DFT results

formula, space group, system, functional, remark, result, measured
SSeSn, #164, superlattice with 4/4 periodicity, HSE06+D3, -, cell volume per atom 25.0 Å³/atom, -
Nb₃S, #223, -, DFT-r2SCAN, -, cell volume per atom 16.1 Å³/atom, -
B2 FeV, -, -, TM, -, net magnetic moment μ 0.40 Bohr magnetons per atom, net moment 0.41 μB/atom (roughly)
AgLaPdPtAl2, P2/c, 2 + 2 superlattice, DFT-PBEsol, -, E_f -0.78 eV atom⁻¹, -
AgCu₂Pt, #13, superlattice with 4/4 periodicity, DFT-r2SCAN, -, cell volume per atom 14.1 Å³/atom, -
CoAlGe, P4/nmm, -, DFT-PBEsol, -, E_f -0.38 eV atom⁻¹, -
M'-type yttrium tantalate, -, -, DFT-HSE06, -, cell volume per atom 12.3 Å³/atom, volume 12.21 Å³/atom (diffraction)
In3GaTeSeS2, Pm, 3 + 3 superlattice, DFT-PBEsol, -, E_f -0.42 eV atom⁻¹, -
Mo₂PSi, #26, superlattice with 1/1 periodicity, DFT-HSE06, "doubtful: the average over energy may be far from the value at the Fermi level itself, and can even change the other way", density of states within about 0.4 eV of the Fermi energy 0.403 states/eV per atom, -
NbMoN, P4/nmm, -, TPSS, -, computed bandgap 0.00 eV, -
F₂MgP₂Sr₂Zn, #115, superlattice with 1/1 periodicity, WC, -, computed bandgap 1.59 eV, -
Al₂As₃Ga₂P, #25, -, r2SCANh, -, computed bandgap 2.06 eV, -
HfN₄RuTiZr, #6, superlattice with 2/2 periodicity, DFT-PBEsol, -, cell volume per atom 10.5 Å³/atom, -
GeIr₄Sc₂Sn, #123, superlattice with 1/1 periodicity, SevenNet-0 (machine-learned potential), -, E_f -0.71 eV atom⁻¹, -
Ag₂Cs₃I, #123, -, WC, doubtful: it includes the strain energy of another functional's geometry, E_f -0.52 eV atom⁻¹, -
CaO₂Rh₂Sr, #47, superlattice with 2/2 periodicity, TM, doubtful: it includes the strain energy of another functional's geometry, E_f -1.23 eV atom⁻¹, -